Experiment gives AgPS3 (C2/m) a volume of 21.13 Å³/atom (diffraction).
Q: What does r2SCAN+rVV10 give for AgPS$_3$ [C2/m, No. 12]?
A: The cell volume per atom is 21 Å^3/atom.

Task: estimate the r2SCAN result for Sc$_5$AsS$_4$ [Immm, No. 71].
Answer: cell volume per atom 18 Å^3/atom

Task: estimate the r2SCANh result for PbIn$_{26}$N$_{27}$ [F-43m, No. 216].
Answer: cell volume per atom 16 Å^3/atom

Q: What does r2SCAN give for PuPdAl [Imma, No. 74]?
A: The cell volume per atom is 19 Å^3/atom.

Q: What does r2SCAN+rVV10 give for La$_2$FeC [Immm, No. 71]?
A: The cell volume per atom is 25 Å^3/atom.

Q: What does r2SCAN give for Gd$_6$NiTe$_2$ [P-62m, No. 189]?
A: The cell volume per atom is 28 Å^3/atom.

Task: estimate the r2SCAN+rVV10 result for InAsTe$_3$ [R3m, No. 160].
Answer: cell volume per atom 33 Å^3/atom

Task: estimate the r2SCAN+rVV10 result for Cu₂HgSnTe₃S [Cm, #8].
Answer: cell volume per atom 27 Å^3/atom

Task: estimate the r2SCAN result for vacancy-ordered double perovskite Cs$_2$SnBr$_6$.
Answer: cell volume per atom 37 Å^3/atom

Task: estimate the r2SCAN result for Ti$_3$Te$_2$ [I4/mmm, No. 139].
Answer: cell volume per atom 23 Å^3/atom

Q: What does r2SCAN give for Y$_3$N$_2$ [R-3m, No. 166]?
A: The cell volume per atom is 19 Å^3/atom.

Task: estimate the r2SCAN+rVV10 result for Sc$_3$Hf$_4$N$_8$ [C2/m, No. 12].
Answer: cell volume per atom 12 Å^3/atom